Calculated properties

r2SCAN run on HfRu6P4 in P-6m2 (remark: metallic, and in good metals electrons carry most of the heat) finished: ratio of bulk to shear moduli (K/G) = 2.48, longitudinal acoustic velocity = 6.37 km/s, transverse acoustic velocity = 3.26 km/s, average sound speed v_avg = 3.66 km/s, Debye temperature = 456 K, minimum lattice contribution to the thermal conductivity = 1.3 W/m·K
r2SCAN run on rhombohedral NaTlO2 in R-3m finished: ratio of bulk to shear moduli (K/G) = 2.03, longitudinal acoustic velocity = 4.28 km/s, transverse acoustic velocity = 2.33 km/s, average sound speed v_avg = 2.60 km/s, Debye temperature = 326 K, minimum lattice contribution to the thermal conductivity = 0.88 W/m·K
r2SCAN run on cubic MgZrCuAu in F-43m (remark: metallic, and in good metals electrons carry most of the heat) finished: ratio of bulk to shear moduli (K/G) = 2.72, longitudinal acoustic velocity = 4.46 km/s, transverse acoustic velocity = 2.21 km/s, average sound speed v_avg = 2.48 km/s, Debye temperature = 285 K, minimum lattice contribution to the thermal conductivity = 0.74 W/m·K
r2SCAN run on monoclinic Zr2Ni in C2/m (remark: metallic, and in good metals electrons carry most of the heat) finished: ratio of bulk to shear moduli (K/G) = 2.91, longitudinal acoustic velocity = 4.87 km/s, transverse acoustic velocity = 2.37 km/s, average sound speed v_avg = 2.66 km/s, Debye temperature = 298 K, minimum lattice contribution to the thermal conductivity = 0.76 W/m·K [measured: Zr2Ni (tetragonal CuAl2-type, I4/mcm): longitudinal speed of sound 4.3 km/s (300 K, ultrasonic sound velocity), transverse speed of sound 1.801 km/s (300 K, ultrasonic sound velocity); Zr2Ni (I4/mcm): mean speed of sound 2.037 km/s (polycrystal, 295 K, Debye average of measured longitudinal and transverse speeds), Debye temperature 240 K (polycrystal, calorimetric, relaxation calorimetry)]
r2SCAN run on trigonal LaTiSbO6 in P-31c finished: ratio of bulk to shear moduli (K/G) = 2.55, longitudinal acoustic velocity = 6.34 km/s, transverse acoustic velocity = 3.22 km/s, average sound speed v_avg = 3.61 km/s, Debye temperature = 450 K, minimum lattice contribution to the thermal conductivity = 1.2 W/m·K
r2SCAN run on tetragonal YZrGe in I4/mmm (remark: metallic, and in good metals electrons carry most of the heat) finished: ratio of bulk to shear moduli (K/G) = 1.84, longitudinal acoustic velocity = 4.75 km/s, transverse acoustic velocity = 2.67 km/s, average sound speed v_avg = 2.97 km/s, Debye temperature = 311 K, minimum lattice contribution to the thermal conductivity = 0.69 W/m·K
r2SCAN run on cubic V6NiGa in Pm-3 (remark: metallic, and in good metals electrons carry most of the heat) finished: ratio of bulk to shear moduli (K/G) = 2.11, longitudinal acoustic velocity = 6.75 km/s, transverse acoustic velocity = 3.64 km/s, average sound speed v_avg = 4.06 km/s, Debye temperature = 515 K, minimum lattice contribution to the thermal conductivity = 1.4 W/m·K
r²SCAN+rVV10 run on monoclinic Sr2Sb3 in P21/c finished: ratio of bulk to shear moduli (K/G) = 1.64, longitudinal acoustic velocity = 3.47 km/s, transverse acoustic velocity = 2.01 km/s, average sound speed v_avg = 2.23 km/s, Debye temperature = 207 K, minimum lattice contribution to the thermal conductivity = 0.40 W/m·K
r2SCAN run on tetragonal MgSc3S4 in I4/mmm (remark: metallic, and in good metals electrons carry most of the heat) finished: ratio of bulk to shear moduli (K/G) = 1.63, longitudinal acoustic velocity = 7.31 km/s, transverse acoustic velocity = 4.25 km/s, average sound speed v_avg = 4.71 km/s, Debye temperature = 538 K, minimum lattice contribution to the thermal conductivity = 1.3 W/m·K
r2SCAN run on cubic HoMn2 in Fd-3m (remark: metallic, and in good metals electrons carry most of the heat) finished: ratio of bulk to shear moduli (K/G) = 1.22, longitudinal acoustic velocity = 3.94 km/s, transverse acoustic velocity = 2.46 km/s, average sound speed v_avg = 2.71 km/s, Debye temperature = 300 K, minimum lattice contribution to the thermal conductivity = 0.68 W/m·K
r2SCAN run on tetragonal TaVMo2 in P4/mmm (remark: metallic, and in good metals electrons carry most of the heat) finished: ratio of bulk to shear moduli (K/G) = 3.52, longitudinal acoustic velocity = 5.36 km/s, transverse acoustic velocity = 2.43 km/s, average sound speed v_avg = 2.74 km/s, Debye temperature = 328 K, minimum lattice contribution to the thermal conductivity = 0.92 W/m·K
r²SCAN+U run on monoclinic Ba2AgCo3F12 in C2/m finished: ratio of bulk to shear moduli (K/G) = 2.31, longitudinal acoustic velocity = 4.05 km/s, transverse acoustic velocity = 2.12 km/s, average sound speed v_avg = 2.37 km/s, Debye temperature = 292 K, minimum lattice contribution to the thermal conductivity = 0.79 W/m·K